First-principles data

When pyrochlore Lu2V2O7 (Fd-3m, no. 227) (under 12 GPa) is calculated with PBEsol, the magnetization M is 0.18 μB per atom. As measured, Lu2V2O7 (pyrochlore, Fd-3m) at ambient pressure has a saturation moment per atom of 0.169 μB (4.2 K).
We ran WC on CaCoF6 (R-3m, no. 166) and found that its magnetization M is 0.12 μB per atom.
When FeIr3 (P2/m, no. 10) is calculated with MS1, the magnetization M is 0.00 μB per atom.
When Cu2MoBr6 (R-3, no. 148) is calculated with HLE17, the magnetization M is 0.22 μB per atom.
When CuF3 (C2/m, no. 12) (-1.6% equibiaxial strain in (001)) is calculated with revM06, the magnetization M is 0.50 μB per atom.
When ZrTaFeAl3 (R3m, no. 160) is calculated with PBEsol+SOC, the magnetization M is 0.33 μB per atom.
When YGdAl4 (F-43m, no. 216) is calculated with PBEsol, the magnetization M is 1.26 μB per atom.
When Na2NiO2 (R-3m, no. 166) is calculated with HSE06 (remark: doubtful: it relaxed to a cell whose proportions differ from the given one's by over 8%), the magnetization M is 0.40 μB per atom.
When γ′-Ni3Al (Pm-3m, no. 221) is calculated with PBEsol, the magnetization M is 0.18 μB per atom. Measurements on Ni3Al (Pm-3m) find a saturation moment per atom of 0.0563 μB (magnetization measurement).
When ThCr2Si2-type GdIr2Si2 is calculated with rev-vdW-DF2+U+SOC, the magnetization M is 0.00 μB per atom.
We ran r2SCAN on Mn4HgSeTe4 (I-4, no. 82) (remark: not the ground state) and found that its magnetization M is 2.00 μB per atom.
We ran PBEsol on NbVF6 (I4/mmm, no. 139) (+3% equibiaxial strain in (001)) and found that its magnetization M is 0.00 μB per atom.
We ran HISS on VCu7 (Fm-3m, no. 225) and found that its magnetization M is 0.36 μB per atom.
We ran PBEsol on VCr3Ru4 (Im-3m) and found that its magnetization M is 0.77 μB per atom.
We ran HSE12s on SrPdNi4 (P-6m2, no. 187) (remark: doubtful: the run may have ended in a false, metastable or unconverged electronic or spin state) and found that its magnetization M is 0.66 μB per atom.
When VWS2Te2 (P3m1, no. 156) is calculated with vdW-DF-cx+SOC, the magnetization M is 0.12 μB per atom.
We ran HSE06 on Na2MnSnS4 (I-4, no. 82) (+2% equibiaxial strain in (001)) and found that its magnetization M is 0.00 μB per atom.
We ran LDA on Nb3Co2Ga3 (P-62m) and found that its magnetization M is 0.00 μB per atom.
We ran BEEF-vdW on Fe2CoGe (P4/mmm, no. 123) (-0.5% equibiaxial strain in (100)) and found that its magnetization M is 1.33 μB per atom. In the lab, unstrained Fe2CoGe (F-43m) shows a saturation moment per atom of 1.25 μB (polycrystal, 5 K, SQUID magnetometry at 5 T).
We ran r2SCAN+rVV10 on TiCu2Ni2 (I4/mmm, no. 139) and found that its magnetization M is 0.06 μB per atom.
We ran r2SCAN on CoPdAgIn (Pmmm, no. 47) (applied [001]–[010] shear of +4.5%) and found that its magnetization M is 0.44 μB per atom.
When Mn2FeGe (F-43m) is calculated with rev-vdW-DF2+SOC (remark: doubtful), the magnetization M is 0.51 μB per atom.
When Ti3Mg2 (R-3m) (-1.6% biaxial strain in the (0001) plane) is calculated with r2SCAN, the magnetization M is 0.42 μB per atom.
When Heusler TiCo2Al (uniaxially strained by +2% along [110], zero transverse strain) is calculated with r2SCAN, the magnetization M is 0.25 μB per atom. In the lab, unstrained TiCo2Al (Fm-3m) shows a saturation moment per atom of 0.177 μB (at 4.2 or 5 K).
When TiPd5Si4 (P4/mmm, no. 123) (in the unit cell of TiRu5Si4) is calculated with r2SCAN+D3(BJ)-ATM, the magnetization M is 0.10 μB per atom.
When MoFeCoPb (F-43m) (on the lattice of CrFeCoPb) is calculated with HSE06, the magnetization M is 1.44 μB per atom.
When MnZn3Te4 (P-42m, no. 111) (+1.6% equibiaxial strain in (110)) is calculated with HSE06, the magnetization M is 0.00 μB per atom.
We ran r2SCAN+SOC on NiPt2Pd (P4/mmm, no. 123) and found that its magnetization M is 0.47 μB per atom.
We ran r2SCAN on NiPSe3 (C2/m, no. 12) (+1.2% equibiaxial strain in (001)) (remark: not the ground state) and found that its magnetization M is 0.40 μB per atom.
When FeTaO4 (I-4m2, no. 119) (-3.6% equibiaxial strain in (001)) is calculated with PBEsol, the magnetization M is 0.00 μB per atom.
When CoNi2Al (R-3m, no. 166) is calculated with PBEsol+SOC, the magnetization M is 0.55 μB per atom.
When MgSc3Co2 (P4/mmm, no. 123) is calculated with PBEsol+SOC, the magnetization M is 0.15 μB per atom.